DFT (PBEsol) run on orthorhombic Y2AlSi2 (100) (Immm, no. 71), 8.1 Å thick film finished: computed band gap = 0.0 eV
DFT (PBE) run on hexagonal Ti2NCl (11-20) (P-6m2, no. 187), 9.0 Å thick film finished: vacuum work function = 3.4 eV
DFT (PBEsol) run on orthorhombic CdBi2O6 (Pmn2_1, no. 31) finished: θ_D^el = 344.5 K
PET-MAD-S 1.6 (machine-learned potential) run on monoclinic Ga4AlPSb4 (Cm, no. 8), neutral interstitial fluorine (F_i), 30-atom supercell, referenced to the pure elements finished: formation energy = -3.1 eV
HSE06 hybrid DFT run on silicon diselenide (SiSe2), 2D sheet finished: electron affinity (EA) = 2.9 eV
PET-MAD-S 1.6 (machine-learned potential) run on In3PAs2 (P3m1), (11-20) surface, 8.6 Å film finished: surface energy = 0.6 J m-2
DFT (PBE) run on orthorhombic CoPtSi2 (Pmc2_1, no. 26) finished: heat of formation = -0.6 eV atom⁻¹
HSE06@PBE run on SiO2 (I4/mcm), B substituting for Si, 1 in 8 finished: computed largest E_g near the Fermi energy = 5.818 eV, computed electronic gap between occupied and empty levels = 1.194 eV, total magnetization of the cell = 0.995 μ_B, maximum atom-resolved spin moment = 0.131 μ_B; vs experiment: undoped SiO2 (quartz, P3121): band gap 9.0 eV (approximate)
r2SCAN meta-GGA run on β-silver telluride (P2_1/c, no. 14), bismuth on the tellurium site (Bi_Te), substituted fraction x = 1/8 finished: computed electronic gap between occupied and empty levels = 0.000 eV
AM05 run on hexagonal CaIn2As2 (P6_3/mmc, no. 194), neutral interstitial lithium (Li_i), 30 atoms/cell (remark: doubtful) finished: total magnetization of the cell = 0.007 μ_B, maximum atom-resolved spin moment = 0.000 μ_B
PBE+D3(BJ) run on rock salt cesium chloride (001) (Fm-3m, no. 225), 13.8 Å thick film finished: ionization energy = 5.7 eV; vs experiment: CsCl (Pm-3m): ionisation energy 7.71 eV (photoelectric threshold)
DFT-LDA run on zinc-blende CdTe (F-43m), (110) surface, 9.1 Å film finished: ionization energy = 5.4 eV; vs experiment: ionisation energy 5.78 eV ((110) face, photothreshold)
DFT (PBE) run on orthorhombic ordered InP0.5As0.5 (Pmn2_1, no. 31) finished: cell volume per atom = 28 A^3/atom
PBE+D3 run on monoclinic Si2GeN4 (P2_1/m, no. 11), oxygen on the nitrogen site (O_N) (site 2 of 4), substituted fraction x = 1/16 finished: total magnetization of the cell = 0.996 μ_B, maximum atom-resolved spin moment = 0.123 μ_B
PW91 run on rhombohedral InSb3Se3Te3 (R3m, no. 160), tin on the antimony site (Sn_Sb) (site 2 of 3), 16.7% Sn doping finished: computed largest E_g near the Fermi energy = 0.244 eV, computed electronic gap between occupied and empty levels = 0.000 eV
DFT (PBE) run on K2Pb2PSb (P3m1) finished: heat of formation = -0.3 eV atom⁻¹
r2SCAN meta-GGA run on In5P3As2 (Cm), neutral P vacancy (site 1 of 3), 30-atom cell finished: average outward displacement of the defect's nearest neighbors = -0.177 Å, displacement d_max of the most displaced host atom = 0.755 Å
DFT (PBE) run on Au3In (Pmmn), (100) surface, 4.7 Å film finished: vacuum work function = 4.6 eV
DFT-LDA run on trigonal magnesium silicon nitride (MgSiN2) (P3m1, no. 156), (11-20) facet, 10.8 Å thick film finished: ionization energy = 4.8 eV
r2SCAN meta-GGA run on InSbTe3, chlorine on the tellurium site (Cl_Te) (next to 3 In and 3 Sb) in a sheet, substituted fraction x = 1/12 (remark: doubtful: it includes the strain energy of another functional's geometry) finished: substitution energy E_sub = -1.0 eV
PET-MAD-S 1.6 (machine-learned potential) run on scheelite-type NaO4I finished: cell volume per atom = 14 A^3/atom; vs experiment: volume 14.18 Å³/atom (diffraction)
DFT (PBE) run on monoclinic TiSnS4 (P2/m, no. 10), 2D sheet, N = 2 layers (remark: doubtful) finished: N(E) within ~0.2 eV of E_F = 0.143 states/eV per atom
PBE+rVV10L run on trigonal NbMoSSe3 (P3m1, no. 156) (remark: doubtful) finished: N(E) within ~0.4 eV of E_F = 0.376 states/eV per atom
DFT (PBEsol) run on Cs4Sn3PbI12 (Im-3m) finished: orientationally averaged effective hole mass (harmonic average) = 0.039 m0
LAK run on tetragonal LaRu2P2 (I4/mmm, no. 139) finished: N(E) within ~0.4 eV of E_F = 0.457 states/eV per atom
DFT (PBE) run on rhombohedral LaYAl2O6 (R32, no. 155) finished: computed largest E_g near the Fermi energy = 4.715 eV, computed electronic gap between occupied and empty levels = 4.715 eV
DFT (PBE) run on cubic CoCu2 (Fm-3m, no. 225) finished: c44 = 8.82 GPa, maximum atom-resolved spin moment = 1.612 μ_B
PET-OMat-S (machine-learned potential) run on hexagonal Y8BiSb3S6 (P-6m2, no. 187) finished: heat of formation = -1.5 eV atom⁻¹
PBE+D3(BJ) run on β-indium monoselenide, 2D sheet, N = 3 layers finished: ionization energy = 5.5 eV
DFT (PBE) run on monoclinic SnSi5Ge6 (Cm, no. 8), neutral silicon-site vacancy (V_Si) (site 2 of 5), 36-atom supercell, referenced to the pure elements finished: formation energy = 2.6 eV
DFT (PBEsol) run on triclinic HfTiSiGe (P1, no. 1), neutral germanium-site vacancy (V_Ge) (next to 3 Hf, 2 Si and 4 Ti), 32-atom supercell, referenced to the pure elements finished: formation energy = 2.5 eV
DFT-LDA run on monoclinic ordered W0.5Mo0.5S2 (Cm, no. 8), 2D sheet, 1L finished: ionization energy = 6.0 eV